{"compound": "WRuO4", "space_group": "Cmmm", "system": "-3% biaxial strain in the (010) plane", "method": "PBE", "volume [Å³ per atom]": 10.6}
{"compound": "anatase titanium dioxide", "space_group": "I41/amd, #141", "system": "ε_[001] = +2%, uniaxial", "method": "rigid-ion Morse (force field)", "volume [Å³ per atom]": 11.5, "experimental value": "unstrained TiO2 (I41/amd): volume = 11.36 Å³/atom (diffraction)"}
{"compound": "β-Si3N4", "space_group": "P63/m", "system": "+2% biaxial strain in the (0001) plane", "method": "GFN1-xTB (tight binding)", "volume [Å³ per atom]": 11.7, "experimental value": "unstrained Si3N4 (P63/m): volume = 10.40 Å³/atom (295 K, diffraction)"}
{"compound": "RuCo4Ni2", "space_group": "Cm, #8", "system": "biaxially strained by +1.6% in the (010) plane", "method": "PBEsol", "volume [Å³ per atom]": 11.1}
{"compound": "NaAgCl2", "space_group": "R-3m, #166", "method": "PET-OMAD-S (machine-learned potential)", "volume [Å³ per atom]": 21.1}
{"compound": "lanthanum silver oxysulfide", "space_group": "P3m1, #156", "method": "PBEsol", "volume [Å³ per atom]": 21.4, "experimental value": "LaAgOS (P4/nmm): volume = 18.74 Å³/atom (diffraction)"}
{"compound": "CdSnSiGeO7", "space_group": "P1", "method": "PET-OMAD-S (machine-learned potential)", "volume [Å³ per atom]": 12.5}
{"compound": "LaHf3Bi5", "space_group": "P-62m, #189", "method": "PBE", "volume [Å³ per atom]": 40.8}
{"compound": "HfNi12Ga3", "space_group": "P4/mmm, #123", "system": "biaxially strained by -1% in the (001) plane", "method": "PET-OMat-S (machine-learned potential)", "volume [Å³ per atom]": 11.7}
{"compound": "ordered Mg0.125Zn0.875S", "space_group": "P3m1, #156", "system": "biaxially strained by +3% in the (0001) plane", "method": "MACE-MPA-0 (machine-learned potential)", "volume [Å³ per atom]": 21.5}
{"compound": "ScGaZnO4", "space_group": "R3m", "method": "LDA", "volume [Å³ per atom]": 11.0}
{"compound": "CoCuSn2", "space_group": "P-3m1, #164", "system": "biaxially strained by -2.4% in the (11-20) plane", "method": "PBEsol", "volume [Å³ per atom]": 16.9}
{"compound": "ordered Hf0.5Zr0.5O2", "space_group": "Pc, #7", "system": "biaxially strained by +0.5% in the (010) plane", "method": "r2SCAN", "volume [Å³ per atom]": 11.7}
{"compound": "Li6V7O14", "space_group": "P-1, #2", "method": "PBE+U", "volume [Å³ per atom]": 9.8}
{"compound": "GeZrO4", "space_group": "Cmmm, #65", "method": "rigid-ion Morse (force field)", "volume [Å³ per atom]": 11.1, "experimental value": "GeZrO4 (I41/a): volume = 10.41 Å³/atom (diffraction)"}
{"compound": "A15 trimolybdenum silicide", "method": "PBE", "volume [Å³ per atom]": 14.8, "experimental value": "volume = 14.64 Å³/atom (diffraction)"}
{"compound": "HfWO4", "space_group": "Pc", "method": "PET-OMat-S (machine-learned potential)", "volume [Å³ per atom]": 11.7}
{"compound": "Ni2Au2CdGe", "space_group": "P-6m2, #187", "method": "PBE", "volume [Å³ per atom]": 15.6}
{"compound": "Er4FeAl6Si6", "space_group": "Im-3m", "method": "PBE", "volume [Å³ per atom]": 17.1}
{"compound": "ordered Ge0.75Si0.25", "space_group": "Cm, #8", "method": "GFN1-xTB (tight binding)", "volume [Å³ per atom]": 23.7}
{"compound": "CuPt", "space_group": "P-6m2, #187", "method": "PBE", "volume [Å³ per atom]": 14.1}
{"compound": "ordered Mg0.25Hg0.5Zn0.25Te", "space_group": "Pmm2, #25", "method": "SevenNet-0 (machine-learned potential)", "volume [Å³ per atom]": 34.3}
{"compound": "calcite-type gallium borate", "method": "PBE", "volume [Å³ per atom]": 9.0, "experimental value": "volume = 8.53 Å³/atom (100 K, diffraction)"}
{"compound": "Mo2SSe2Te", "space_group": "Pm", "method": "PET-OMat-S+D3(BJ) (machine-learned potential)", "volume [Å³ per atom]": 20.3}
{"compound": "ordered Si0.5Ge0.5", "space_group": "Pmma, #51", "system": "biaxially strained by -1% in the (100) plane", "method": "GFN1-xTB (tight binding)", "volume [Å³ per atom]": 22.8}
{"compound": "IrMnS4", "space_group": "P21/c", "method": "PBEsol", "volume [Å³ per atom]": 13.8}
{"compound": "ordered Hf0.25Zr0.25Ti0.5O2", "space_group": "Cmm2, #35", "method": "PBEsol", "volume [Å³ per atom]": 11.4}
{"compound": "Mg4MnNi3O8", "space_group": "R-3m, #166", "method": "PBE+U", "volume [Å³ per atom]": 9.7}
{"compound": "SnSi6Ge7", "space_group": "C2, #5", "system": "biaxially strained by -0.5% in the (100) plane", "method": "PET-OMAD-S (machine-learned potential)", "volume [Å³ per atom]": 22.0}
{"compound": "WMoS2Se2", "space_group": "P3m1", "method": "SevenNet-l3i5+D3(BJ) (machine-learned potential)", "volume [Å³ per atom]": 18.4}
{"compound": "beryllium carbide", "space_group": "Fm-3m, #225", "system": "ε_[111] = -2.25%, uniaxial", "method": "PBEsol", "volume [Å³ per atom]": 6.6, "experimental value": "unstrained Be2C (Fm-3m): volume = 6.77 Å³/atom (diffraction)"}
{"compound": "Ti2PbCN2", "space_group": "P3m1", "method": "PBE", "volume [Å³ per atom]": 12.8}